At the PET-MAD-S 1.6 (machine-learned potential) level, the (110) surface plane of L10 AuCu (space group P4/mmm) (8.0-Å-thick slab) shows a surface energy of 1.32 J/m2.
According to DFT (PBEsol), the (010) surface plane of orthorhombic CoMnP (space group Pnma) (5.1-Å-thick slab) has a magnetic moment of 1.00 μB/atom.
According to r2SCAN+rVV10, the (110) surface of NaFeF3 (space group Cmcm) (6.0 Å film) (remark: doubtful: it includes the strain energy of another functional's geometry) has a surface energy of 0.57 J/m2.
According to DFT (PBEsol), As substituting for Si (next to 6 Co and 3 Ti) in TiCoSi (space group P-62m) (16.7% As) has a lattice constant a of 5.988 Å, a lattice constant c of 3.689 Å, a mean distance from the doped site to its 9 nearest neighbours of 2.439 Å and a change in volume per atom of 0.858 %.
According to DFT (PBE), a sheet of BN (space group P-6m2) (1 layer) has an ionization potential of 5.82 eV.
At the r2SCAN meta-GGA level, cubic Na2S (space group Fm-3m) (remark: doubtful: it includes the strain energy of another functional's geometry) shows a formation energy of -1.28 eV/atom. When it is measured, the formation enthalpy is -365 kJ/mol (298 K, thermochemical tables).
According to MACE-MPA-0 (machine-learned potential), triclinic Ge2MgO5 (space group P-1) has a volume of 10.5 Å³/atom.
According to DFT (PBE), Pb substituting for In (site 4 of 6) in In6N5P (space group Cm) (1 in 18) has a lattice constant a of 13.59 Å, a lattice constant b of 3.689 Å, a lattice constant c of 8.759 Å, a mean distance from the doped site to its 4 nearest neighbours of 2.373 Å and a change in volume per atom of 1.204 %.
At the HSE06 hybrid DFT level, B at the C position (BC) (site 3 of 5) in rhombohedral C5PbSi4 (space group R3m) (on 1 of 15 sublattice sites) (remark: doubtful: the moment doesn't fit the electron count, so bands are partly filled on this k-mesh) shows a calculated gap between filled and empty levels of 0.000 eV, a net spin moment of the cell of 0.556 μB and a largest spin moment on one atom of 0.104 μB.
According to r2SCAN meta-GGA, W substituting for Mo (site 3 of 3) in TiMoN2 (space group C2/m) (1 in 8) has a density of states within about 0.4 eV of the Fermi level of 0.357 states/eV per atom.
At the HSE06 hybrid DFT level, the (100) surface of alpha-cristobalite SiO2 (space group P41212) (7.5 Å film) shows a calculated smallest direct gap of 7.433 eV. As measured, bulk SiO2 (P42/mnm) has an optical gap of 8.75 eV (single crystal, 290 K, optical absorption threshold).
According to r2SCAN meta-GGA, hexagonal AgAsBa (space group P63/mmc) (remark: doubtful) has a calculated band gap of 0.33 eV.
At the GLLB-SC level, SnCN2H5I2Br (space group Pm) shows a hole mass (harmonic mean over directions) of 0.092 m_e.
At the PBE+D3(BJ) level, monoclinic Se6Sn2Ti (space group C2/m) shows a lattice constant a of 13.41 Å, a lattice constant b of 3.733 Å, a lattice constant c of 8.766 Å, a density of 5.854 g/cm³, a mean distance to the nearest neighbour of 2.638 Å and a β of the conventional cell of 101.1 °.
According to BLYP, Si at the N position (SiN) in monoclinic Br2H8N4Zn (space group C2/m) (on 1 of 8 sublattice sites) has a calculated widest gap near the Fermi level of 2.322 eV and a calculated gap between filled and empty levels of 0.460 eV.
According to HSE06@PBE, the (010) surface plane of monoclinic Al2GeO7Si (space group Cm) (3.9-Å-thick slab) has a calculated band gap of 2.95 eV.